First-principles data

Formula, Space group, System, measured, Method, Average volume per atom [Å^3/atom]
wurtzite magnesium telluride, -, -, volume 33.00 Å³/atom (diffraction), AM05, 33.8
rhombohedral CaBi₂ZrO₆, "R3, #146", at 6 GPa, -, r²SCAN+D3(BJ), 13.9
tetragonal Ti₃NiRh₂, "P4/mmm, #123", -, -, HSE06, 14.2
triclinic Ca₄Al₃GaAs₄O₄, "P1, #1", -, -, r2SCAN, 19.4
CaRu2P2, I4/mmm, -, -, BEEF-vdW, 16.4
monoclinic Ag₃Mg₂BiO₆, "C2/m, #12", -, -, optB86b-vdW, 13.7
orthorhombic ruthenium tetraphosphide, "C222₁, #20", -, RuP4 (P-1): volume 15.44 Å³/atom (diffraction), LDA+U, 15.1
orthorhombic W₂Ti, "Cmmm, #65", -, -, r²SCAN+D3(BJ), 15.6